* CoNiW2 (space group No. 225), at 6 GPa: DFT (PBE) density of states within about 0.2 eV of the Fermi level 1.580 states/eV per atom
* GdIn4Li2 (space group No. 62): PBE+U net moment 1.04 μB per atom
* NiPdPt2Si4 (space group No. 6), +2% biaxial strain in the (100) plane: MACE-MPA-0 (machine-learned potential) energy relative to the unstrained cell 8.224 meV/atom, mean in-plane stress, positive in tension 4.427 GPa
* NiSi4Ti3 (space group No. 6), +2% biaxial strain in the (001) plane: PET-MAD-S 1.6 (machine-learned potential) volume 14.2 Å³ per atom
* MnS2 (space group Pnnm), -1.5% uniaxial strain along [100]: DFT (PBEsol) density of states within about 0.2 eV of the Fermi level 0.283 states/eV per atom, largest spin moment on one atom 1.062 μB, energy relative to the unstrained cell 2.477 meV/atom, uniaxial stress, positive in tension -3.865 GPa [lab value: unstrained MnS2 (Pa-3): ordered moment 5 μB (for Mn, 4.2 K)]
* HfNbSi4Ta2 (space group No. 25): revTPSS calculated band gap 0.00 eV
* O4TiZr (space group No. 115): PBE0 calculated smallest direct gap 4.751 eV [lab value: O4TiZr (alloy, Pbcn): band gap 3.65 eV (diffuse reflectance at room temperature)]
* AlIrNiRh (space group No. 160): SevenNet-l3i5 (machine-learned potential) (remark: without LO-TO splitting) top optical phonon 364 cm⁻¹
* TaNb4C5 (space group Amm2), on the lattice of TaNb4N5: DFT (PBEsol) density of states within about 0.2 eV of the Fermi level 0.723 states/eV per atom
* HgS4Zn3 (space group No. 156), +2.25% shear strain between [1-100] and [11-20]: r2SCAN meta-GGA calculated band gap 1.13 eV
* KNaSbNbO6 (space group F-43m), +1.5% biaxial strain in the (110) plane: PET-OMAD-S (machine-learned potential) volume 12.7 Å³ per atom
* AlCNi3 (space group No. 221): DFT (PBEsol) density of states within about 0.2 eV of the Fermi level 0.426 states/eV per atom
* SSeSn2 (space group No. 166): PET-OMat-S (machine-learned potential) volume 26.4 Å³ per atom
* SnSiO4 (space group C2221): SevenNet-l3i5 (machine-learned potential) bulk modulus 8 GPa
* LiBaBi (space group P-62m): SevenNet-0 (machine-learned potential) shear modulus (Hill average) 4.88 GPa, Young's modulus (Hill average) 13.74 GPa, elastic constant C11 24.99 GPa, elastic constant C12 23.23 GPa, elastic constant C13 21.91 GPa, elastic constant C33 51.55 GPa
* Ga3P2N, sheet: DFT (PBE) electron affinity 3.97 eV
* Ge2Ni2Pd3SiV (space group No. 6), -2.4% biaxial strain in the (001) plane: DFT (PBEsol) volume 13.3 Å³ per atom
* Bi2O6Sr (space group No. 162), +1.5% uniaxial strain along [0001]: MACE-MPA-0 (machine-learned potential) energy relative to the unstrained cell 0.693 meV/atom, uniaxial stress, positive in tension 0.891 GPa
* h-BN (space group P63/mmc), +2.4% biaxial strain in the (0001) plane: r2SCAN meta-GGA calculated smallest direct gap 3.986 eV [lab value: BN (hexagonal (layered), P63/mmc): smallest direct gap 6.42 eV (film, 300 K, photocurrent excitation spectroscopy)]
* trisilver arsenide (Ag3As) (space group No. 185), +1.5% biaxial strain in the (0001) plane: DFT (PBEsol) strain normal to the (0001) plane -1.568 %
* Ga6N5P (space group No. 156): PET-OMat-S (machine-learned potential) bulk modulus 135 GPa
* LuO7Si2Y (space group No. 5): DFT (PBE) mean electron mass 0.50 electron masses
* silicon(IV) oxide (SiO2) (space group No. 141): MACE-MPA-0 (machine-learned potential) volume 8.9 Å³ per atom [lab value: SiO2 (P3221): volume 13.03 Å³/atom (diffraction)]
* GaN2Y (space group No. 123): DFT (PBE) volume 12.9 Å³ per atom